Simulation summary

| compound | symmetry | system | functional | result | expt. |
|---|---|---|---|---|---|
| LaYAl₂O₆ | R32, #155 | - | GGA-PBE | theoretical VBM–CBM gap 4.59 eV | - |
| SnMoO₅ | P2₁/m, #11 | ultrathin sheet, 2L | vdW-DF-C09 | theoretical Eg^dir 2.416 eV | - |
| Bi₂Te₃ | R3̄m, #166 | - | DFT-LDA | mean atomic volume 33.2 Å³ per atom | volume = 33.95 Å³/atom (diffraction) |
| In₂AlAsSb₂ | F222, #22 | - | r2SCAN meta-GGA | density of states N(E) averaged over approximately EF ± 0.4 eV 0.361 states/eV per atom | - |
| Cr2SbTe | P-6m2 | (11-20) surface, 4.0 Å film | PET-OMat-S (machine-learned potential) | surface energy σ 0.41 J/m2 | - |
| GeSi3O8 | C2 | - | GGA-PBEsol | average electron effective mass 0.60 m_0 | - |
| BaSrTiHfO₆ | I4̄, #82 | - | r²SCANh | theoretical VBM–CBM gap 3.87 eV | - |
| Sn5Si7 | P1 | neutral Si vacancy (site 1 of 7), 24-atom cell, Sn-rich | PET-MAD-S 1.6 (machine-learned potential) | energy of formation 0.93 eV | - |
| A-La₂O₃ | - | As_{O} (4-fold site), 1-in-18 replacement | GGA-PBE | total spin magnetic moment of the cell 1 μ_B; maximum local spin moment 0.390 μ_B | - |
| Sc4In4AlGaN10 | Pm | - | PET-OMat-S (machine-learned potential) | Hill-averaged shear modulus GH 95.00 GPa; Hill-averaged Young's modulus 242.1 GPa; Γ-point frequency of the computational cell's topmost phonon branch 624.6 cm^-1; Sc₂In₂AlN₅–Sc₂In₂GaN₅ mixing energy (R3m endmembers as reference) 0.227 meV/atom | - |
| CdMgCl4 | I-4 | Au substituting for Cd, 1 in 5 | GGA-PBEsol | lattice volume change on a per-atom basis 4.692 % | - |
| In₂NP | Pmn2₁, #31 | (100) surface, 3.8 Å thick | GGA-PBEsol | conduction band minimum below the vacuum level 3.93 eV | - |